{"compound": "V₂MgO₆", "space_group": "#12", "method": "PBEsol", "D_calc [g/cm³]": 3.115, "nearest-neighbor distance averaged over all atoms [Å]": 1.737, "unit cell dimension b [Å]": 3.458, "cell length c [Å]": 7.003, "mean distance d_avg of the 4 nearest atoms from the Mg site [Å]": 2.100, "expt.": "a = 9.28, b = 3.501, c = 6.731 Å (powder, X-ray diffraction, on the paper's own axes)"}
{"compound": "AlGaO₃", "space_group": "#11", "method": "HSE06", "D_calc [g/cm³]": 4.511, "nearest-neighbor distance averaged over all atoms [Å]": 1.817, "unit cell dimension a [Å]": 4.977, "unit cell dimension b [Å]": 3.048, "cell length c [Å]": 7.304, "β (conventional cell) [degrees]": 106.0}
{"compound": "AlGa₂YN₄", "space_group": "#82", "method": "r²SCAN", "D_calc [g/cm³]": 5.132, "nearest-neighbor distance averaged over all atoms [Å]": 1.970, "unit cell dimension a [Å]": 4.691, "cell length c [Å]": 9.154, "mean distance d_avg of the 4 nearest atoms from the Y site [Å]": 2.217}
{"compound": "CuIrZr₄", "space_group": "#65", "method": "r²SCAN", "D_calc [g/cm³]": 8.892, "nearest-neighbor distance averaged over all atoms [Å]": 2.842, "unit cell dimension a [Å]": 4.662, "unit cell dimension b [Å]": 10.72, "cell length c [Å]": 4.640, "mean distance d_avg of the 8 nearest atoms from the Ir site [Å]": 2.846}
{"compound": "Hg₂GeTe₄", "space_group": "#121", "method": "HSE06", "D_calc [g/cm³]": 6.626, "nearest-neighbor distance averaged over all atoms [Å]": 2.667, "unit cell dimension a [Å]": 6.496, "cell length c [Å]": 11.69, "mean distance d_avg of the 4 nearest atoms from the Hg site [Å]": 2.842}
{"compound": "Sc₂LaNS₂", "space_group": "#164", "method": "r²SCAN", "D_calc [g/cm³]": 4.859, "nearest-neighbor distance averaged over all atoms [Å]": 2.526, "unit cell dimension a [Å]": 3.522, "cell length c [Å]": 9.764, "mean distance d_avg of the 3 nearest atoms from the S site [Å]": 2.576}
{"compound": "Mg6InAl", "space_group": "P4/mmm", "method": "r²SCAN", "D_calc [g/cm³]": 2.782, "nearest-neighbor distance averaged over all atoms [Å]": 3.086, "unit cell dimension a [Å]": 4.409, "cell length c [Å]": 8.831, "mean distance d_avg of the 12 nearest atoms from the In site [Å]": 3.150}
{"compound": "AgMgAs", "space_group": "#129", "method": "r²SCAN", "D_calc [g/cm³]": 6.045, "nearest-neighbor distance averaged over all atoms [Å]": 2.712, "unit cell dimension a [Å]": 4.055, "cell length c [Å]": 6.921, "mean distance d_avg of the 9 nearest atoms from the As site [Å]": 2.828}